First-principles data

Compound & Space group & lab value & Theory & Remark & Result \\
\hline
Li2Fe2O3 & C2 & - & r2SCAN+U+rVV10 & - & largest atomic moment 3.39 μB; magnetisation 0.00 T; lead of parallel spins over the best other order -26 meV per magnetic atom \\
AcRuO3 & Pnma & - & r²SCAN & - & largest atomic moment 0.62 μB; magnetisation 0.18 T; size of the spin polarisation at Fermi level 100 %; lead of parallel spins over the best other order 22 meV per magnetic atom \\
Ni17O16 & R3m & - & r²SCAN & - & largest atomic moment 1.60 μB; magnetisation 0.00 T; lead of parallel spins over the best other order -113 meV per magnetic atom \\
AgCuReCl6 & P21 & - & r2SCAN+rVV10 & - & largest atomic moment 1.71 μB; magnetisation 0.00 T; lead of parallel spins over the best other order -15 meV per magnetic atom \\
CoSn3 & Cmmm & - & r²SCAN & - & largest atomic moment 1.29 μB; magnetisation 0.18 T; size of the spin polarisation at Fermi level 9 %; lead of parallel spins over the best other order 11 meV per magnetic atom \\
Gd24Ga8O47 & Pm & - & r²SCAN & the magnetic order is undecided & largest atomic moment 6.87 μB; magnetisation 0.44 T; lead of parallel spins over the best other order -3 meV per magnetic atom \\
Ni5Pt3 & R-3m & - & r²SCAN & the magnetic order is undecided & largest atomic moment 0.97 μB; magnetisation 0.60 T; size of the spin polarisation at Fermi level 67 %; lead of parallel spins over the best other order 1 meV per magnetic atom \\
Ba5Ru2O9Cl2 & P63/mmc & - & r2SCAN+rVV10 & - & largest atomic moment 1.41 μB; magnetisation 0.00 T; lead of parallel spins over the best other order -27 meV per magnetic atom \\
orthorhombic CaVO3 & Pnma & - & HSE06 & - & largest atomic moment 0.78 μB; magnetisation 0.22 T; lead of parallel spins over the best other order 5 meV per magnetic atom \\
KYMnO4 & Pbcm & - & r²SCAN & the magnetic order is undecided & largest atomic moment 2.27 μB; magnetisation 0.39 T; lead of parallel spins over the best other order 0.0 meV per magnetic atom \\
nickel(II) chromate & R-3 & - & r2SCAN+U+rVV10 & - & largest atomic moment 1.63 μB; magnetisation 0.00 T; lead of parallel spins over the best other order -53 meV per magnetic atom \\
Co3Pt7Ga2 & Immm & - & r²SCAN & - & largest atomic moment 2.23 μB; magnetisation 0.51 T; size of the spin polarisation at Fermi level 40 %; lead of parallel spins over the best other order 57 meV per magnetic atom \\
Li5CoN3 & C2/m & - & r²SCAN & - & largest atomic moment 2.42 μB; magnetisation 0.00 T; lead of parallel spins over the best other order -158 meV per magnetic atom \\
inverse spinel diiron nickel tetraoxide & Imma & NiFe2O4 (Fd-3m): saturation magnetisation 0.335 T; NiFe2O4 (inverse spinel, Fd-3m): ordered moment 4.73 μB (for Fe, octahedral B site, neutron diffraction) & r²SCAN & - & largest atomic moment 3.82 μB; magnetisation 0.33 T; lead of parallel spins over the best other order -299 meV per magnetic atom \\
Ag2FeSnSe4 & Pmn21 & - & r2SCAN+rVV10 & - & largest atomic moment 3.31 μB; magnetisation 0.00 T; lead of parallel spins over the best other order -12 meV per magnetic atom \\
Li2PaCl6 & P-31c & - & r2SCAN+rVV10 & the magnetic order is undecided & largest atomic moment 0.93 μB; magnetisation 0.05 T; lead of parallel spins over the best other order 0.0 meV per magnetic atom \\
Ba40NbGeBi14O16 & I4/mmm & - & r2SCAN+rVV10 & - & largest atomic moment 3.71 μB; magnetisation 0.00 T; lead of parallel spins over the best other order -2 meV per magnetic atom \\
Sc15CmO24 & R-3 & - & r²SCAN & the magnetic order is undecided & largest atomic moment 6.30 μB; magnetisation 0.17 T; lead of parallel spins over the best other order 0.0 meV per magnetic atom \\
MgVP4O12 & C2/c & - & r2SCAN+U & the magnetic order is undecided & largest atomic moment 2.25 μB; magnetisation 0.16 T; lead of parallel spins over the best other order 0.0 meV per magnetic atom \\
CaNi5Pt42 & P-3m1 & - & r²SCAN & - & largest atomic moment 1.27 μB; magnetisation 0.26 T; size of the spin polarisation at Fermi level 22 %; lead of parallel spins over the best other order 17 meV per magnetic atom \\
Sm6Ni16AlSi6 & Fm-3m & - & r²SCAN & 4f moments left out; the magnetic order is undecided & largest atomic moment 0.28 μB; magnetisation 0.09 T; size of the spin polarisation at Fermi level 2 %; lead of parallel spins over the best other order 3 meV per magnetic atom \\
Cu12GeV4Te16 & I-43m & - & r²SCAN & - & largest atomic moment 1.04 μB; magnetisation 0.00 T \\
Sr10La2Cu3O6N6 & Immm & - & r²SCAN & the magnetic order is undecided & largest atomic moment 0.16 μB; magnetisation 0.02 T; size of the spin polarisation at Fermi level 79 %; lead of parallel spins over the best other order 1 meV per magnetic atom \\
TiTaFeCoAs2 & P21/m & - & r²SCAN & - & largest atomic moment 2.42 μB; magnetisation 0.00 T; size of the spin polarisation at Fermi level 0.00 %; lead of parallel spins over the best other order -24 meV per magnetic atom \\
Sr6MgFe2WO14 & P4/n & - & r2SCAN+U & the magnetic order is undecided & largest atomic moment 3.49 μB; magnetisation 0.30 T; size of the spin polarisation at Fermi level 100 %; lead of parallel spins over the best other order 0.0 meV per magnetic atom \\
Sr32RhSn16 & I4mm & - & r²SCAN & the magnetic order is undecided & largest atomic moment 0.38 μB; magnetisation 0.01 T \\
Ag2NiO2 & R-3m & - & r2SCAN+U & - & largest atomic moment 1.43 μB; magnetisation 0.00 T; size of the spin polarisation at Fermi level 0.00 %; lead of parallel spins over the best other order -7 meV per magnetic atom \\
Ba4MnCu4Al & P2/m & - & r2SCAN+rVV10 & - & largest atomic moment 4.01 μB; magnetisation 0.00 T; size of the spin polarisation at Fermi level 0.00 %; lead of parallel spins over the best other order -9 meV per magnetic atom \\
LiMgMnIn14As16 & C2 & - & r²SCAN & - & largest atomic moment 4.03 μB; magnetisation 0.05 T; size of the spin polarisation at Fermi level 61 %; lead of parallel spins over the best other order 41 meV per magnetic atom \\
Ni4In3SnO12 & R3 & - & r²SCAN & - & largest atomic moment 1.48 μB; magnetisation 0.00 T; lead of parallel spins over the best other order -5 meV per magnetic atom \\
nickel orthovanadate & P21/c & Ni3V2O8 (Cmce): ordered moment 2.4 μB (single crystal, for Ni, 0.1 K, single-crystal neutron diffraction) & HSE06 & - & largest atomic moment 1.70 μB; magnetisation 0.00 T; lead of parallel spins over the best other order -12 meV per magnetic atom \\
K2Cu3Ni6O18 & Cmcm & - & r²SCAN & the magnetic order is undecided & largest atomic moment 0.98 μB; magnetisation 0.00 T; lead of parallel spins over the best other order -5 meV per magnetic atom \\